Task: estimate the PET-OMat-S (machine-learned potential) result for AgCuAu3Sn3 in P3m1 (+1.5% biaxial strain in the (10-10) plane).
Answer: volume 22.1 Å³/atom

Task: estimate the r2SCAN+D3(BJ) result for TiCl2 in Fmm2 ((010) plane strained biaxially by +1%).
Answer: volume 19.5 Å³/atom

Task: estimate the SevenNet-l3i5 (machine-learned potential) result for PtPd3Ga4 in R3.
Answer: volume 15.3 Å³/atom

Task: estimate the rev-vdW-DF2 result for IrTeBr in P3m1.
Answer: volume 25.5 Å³/atom

Q: What does DFT (r2SCAN) give for CdS in P3m1?
A: The volume is 25.4 Å³/atom.
As measured, CdS (F-43m) has a volume of 24.81 Å³/atom (diffraction).

Q: What does DFT (PBEsol) give for BaBiCuTe3 in Cmcm?
A: The volume is 30.7 Å³/atom.

Task: estimate the r2SCAN+rVV10 result for MnGeO2 in Cmc21 ((010) plane strained biaxially by +1%).
Answer: volume 13.4 Å³/atom

Task: estimate the HSE06+D3(BJ) result for ordered HfS1.5Te0.5 in P3m1.
Answer: volume 22.9 Å³/atom

Q: What does CHGNet 0.3.0+D3(BJ) (machine-learned potential) give for Zn4AlGaO7 in P63/mmc (-1.5% biaxial strain in the (0001) plane)?
A: The volume is 11.0 Å³/atom.

Task: estimate the GFN1-xTB (tight binding) result for WSSe in P3m1 (P3m1 chemical order, 33% hetero-pairs) (remark: doubtful: it relaxed to a cell whose proportions differ from the given one's by over 8%).
Answer: volume 17.7 Å³/atom

Q: What does rev-vdW-DF2 give for MnTe2 in R-3m (-2.4% biaxial strain in the (0001) plane)?
A: The volume is 24.9 Å³/atom.
In the lab, unstrained MnTe2 (Pa-3) shows a volume of 27.89 Å³/atom (diffraction).

Task: estimate the HSE12s result for Heusler ScPt2Al.
Answer: volume 16.0 Å³/atom

Q: What does DFT (r2SCAN) give for Mg2PbCl6 in P-31m?
A: The volume is 25.1 Å³/atom.

Q: What does rVV10 give for AlGa3Sn4S4 in Pm (external pressure of 1.5 GPa) (remark: doubtful: the cells may differ in a second way, such as a distortion that only some of them made, so their differences needn't come from the stated change)?
A: The volume is 24.5 Å³/atom.

Task: estimate the DFT (r2SCAN) result for epsilon-Ti2N ((110) plane strained biaxially by +1.2%).
Answer: volume 12.6 Å³/atom
In experiments on unstrained Ti2N (P42/mnm), the volume is 12.37 Å³/atom (diffraction).

Q: What does r2SCAN+D3(BJ) give for C5H5N3O in P-1 (external pressure of 4 GPa)?
A: The volume is 7.9 Å³/atom.
In experiments on C5H5N3O (P-1) at ambient pressure, the volume is 9.62 Å³/atom (122 K, diffraction).

Q: What does DFT (r2SCAN) give for Ca4Bi2O in I4/mmm ((100) plane strained biaxially by +3%)?
A: The volume is 27.8 Å³/atom.

Q: What does DFT (PBEsol) give for C3Si in Pmma?
A: The volume is 8.0 Å³/atom.

Task: estimate the DFT (r2SCAN) result for Hg3BeSTe3 in R3m.
Answer: volume 29.8 Å³/atom

Task: estimate the DFT (PBEsol) result for orthorhombic SrSnO3 in Pnma.
Answer: volume 13.2 Å³/atom
When it is measured, the volume is 13.07 Å³/atom (diffraction).

Task: estimate the PET-MAD-S 1.6 (machine-learned potential) result for Sc2InS in R-3m (-3% uniaxial strain parallel to [1-100]).
Answer: volume 20.6 Å³/atom

Q: What does SevenNet-0 (machine-learned potential) give for ZnMoN2 in P-6m2?
A: The volume is 10.7 Å³/atom.

Q: What does DFT (PBEsol) give for RuRhCo in P3m1?
A: The volume is 12.6 Å³/atom.

Q: What does PET-MAD-S 1.6 (machine-learned potential) give for NbV7B8 in C2 ((001) plane strained biaxially by +3%)?
A: The volume is 9.8 Å³/atom.